Simulation summary

At the LDA level, InAlGa2O6 (Cm, No. 8) (+1.2% strain applied along the [100] axis) shows a calculated band gap of 2.1 eV.

At the MACE-MPA-0 (machine-learned potential) level, BaCa2PbO (P4/mmm, No. 123) shows a volume of 27 Å³ per atom.

According to r2SCAN, neodymium cuprate (Nd2CuO4) (I4/mmm, No. 139) ((001) in-plane biaxial strain of -1.5%) has a volume of 13 Å³ per atom. In the lab, unstrained Nd2CuO4 (I4/mmm) shows a volume of 13.45 Å³/atom (20 K, diffraction).

At the PBE+D3 level, MgZn2O3 (Imm2, No. 44) shows a hole mass (harmonic mean over directions) of 0.659 m_e.

According to PBEsol, K3TaNb2O9 (Cmmm, No. 65) (+1% strain applied along the [010] axis) has an energy relative to the unstrained cell of 0.994 meV/atom and a uniaxial stress, positive in tension of 2.723 GPa.

At the rSCAN level, Nb3Mo3PtAl (Pmm2, No. 25) (-1% strain applied along the [100] axis) shows a density of states within about 0.2 eV of the Fermi level of 1.091 states/eV per atom.

According to r2SCAN, SrV2C2 (P4mm, No. 99) (ISPIN = 1) has a density of states within about 0.4 eV of the Fermi level of 0.630 states/eV per atom.

At the r2SCAN level, Fe4C2AsCl (P-6m2, No. 187) shows a net moment of 0.9 μB per atom.

At the r2SCAN level, rammelsbergite (nickel diarsenide) (ε_biax = +1.6% in the (001) plane, all other strains zero) shows a density of states within about 0.2 eV of the Fermi level of 0.376 states/eV per atom, an energy relative to the unstrained cell of 6.945 meV/atom and a mean in-plane stress, positive in tension of 4.296 GPa.

According to rev-vdW-DF2, Cu3GeO4 (Cm, No. 8) has a volume of 11 Å³ per atom.

According to AM05, InAlO3 (R3c, No. 161) has a volume of 10 Å³ per atom.

At the PBE+D3 level, P-gold(I) bromide ((001) in-plane biaxial strain of +1.2%) shows a hole mass (harmonic mean over directions) of 0.730 m_e, an energy relative to the unstrained cell of 1.103 meV/atom and a mean in-plane stress, positive in tension of 0.451 GPa.

According to PBE, Mg3B5C (Amm2) (+2.4% biaxial strain in the (010) plane, other dimensions held) has a density of states within about 0.2 eV of the Fermi level of 0.161 states/eV per atom, an energy relative to the unstrained cell of 12.24 meV/atom and a mean in-plane stress, positive in tension of 8.852 GPa.

At the GFN1-xTB (tight binding) level, B4N3As (Pmm2, No. 25) (remark: doubtful: it relaxed to a cell whose proportions differ from the given one's by over 8%) shows a volume of 10 Å³ per atom.

At the SevenNet-0 (machine-learned potential) level, Nb4CN3 (Pmmm, No. 47) shows an energy of formation of -0.9 eV per atom.

According to MACE-MPA-0 (machine-learned potential), MgCoO2 (P3m1, No. 156) (remark: not the ground state; without LO-TO splitting) has a top optical phonon of 523 cm⁻¹.

At the LDA level, GeSiO4 (Cmmm, No. 65) (+4.5% [001]/[010] shear strain) shows a calculated smallest direct gap of 3.375 eV.

At the LAK level, NdCd (Pm-3m) (+1% biaxial strain in the (110) plane) shows a density of states within about 0.2 eV of the Fermi level of 2.684 states/eV per atom, a mean Fermi velocity of 1.595 10⁵ m/s, a spin polarisation near the Fermi level of 75.71 %, a largest spin moment on one atom of 3.328 μB, an energy relative to the unstrained cell of -5.386 meV/atom and a mean in-plane stress, positive in tension of 0.694 GPa.

According to GW (G₀W₀@PBE), marcasite-type ruthenium diarsenide has a calculated band gap of 0.8 eV. In the lab, it shows a band gap of 0.69 eV (powder, temperature-dependent resistivity).

At the PBEsol level, MgLi2 (Fd-3m, No. 227) ((001) in-plane biaxial strain of +2%) shows a volume of 20 Å³ per atom.

According to PET-OMat-S (machine-learned potential), Ge2Bi2Se2Te3 (Cm, No. 8) has a lowest optical phonon at the zone centre (negative if imaginary) of -96.26 cm⁻¹.

According to PBEsol, NbMo3N4 (P-6m2, No. 187) (P-6m2-ordered, unlike-pair fraction 6%) (remark: doubtful: it includes the strain energy of another functional's geometry) has an energy relative to the P-3m1 order of -0.065 meV/atom.

According to SevenNet-l3i5 (machine-learned potential), α-aluminum arsenate has a volume of 15 Å³ per atom. In the lab, it shows a volume of 13.66 Å³/atom (diffraction).

According to RPBE, CaPbZr2O6 (I-42m, No. 121) (using the SrPbZr2O6 cell parameters) has a hole mass (harmonic mean over directions) of 1.484 m_e.

According to PBE, RuCoNiAl6 (P3m1, No. 156) has a density of 4.455 g/cm³, a mean distance to the nearest neighbour of 2.460 Å, a lattice constant a of 4.052 Å, a lattice constant c of 9.975 Å and a mean distance from the Al site to its first shell of neighbours of 2.686 Å.

At the SevenNet-l3i5 (machine-learned potential) level, R-phase bismuth ferrite (10 GPa) shows a volume of 12 Å³ per atom. In the lab, BiFeO3 (R3c) at ambient pressure shows a volume of 12.36 Å³/atom (296 K, diffraction).

At the PBE level, Pd3Au5 (I4/mmm) shows a density of states within about 0.2 eV of the Fermi level of 0.438 states/eV per atom.

At the PBEsol level, IrAgCuIn (Pmmm, No. 47) shows a density of states within about 0.2 eV of the Fermi level of 0.272 states/eV per atom and a mean Fermi velocity of 6.790 10⁵ m/s.

According to PBE, BaPbZr2O6 (Pmm2, No. 25) has a mean electron mass of 0.69 electron masses.

At the PBE+D3(BJ) level, K2PbSnO3 (C2, No. 5) ((001) in-plane biaxial strain of +2%) shows a mean in-plane stress, positive in tension of 0.929 GPa.

According to r2SCAN, SnGeSi (P3m1, No. 156) (-2.4% strain applied along the [0001] axis) has a mean transverse strain of 0.485 %.

According to PBE+D3(BJ), WMoSe3Te (P3m1, No. 156) ((0001) in-plane biaxial strain of +1%) has a volume of 21 Å³ per atom.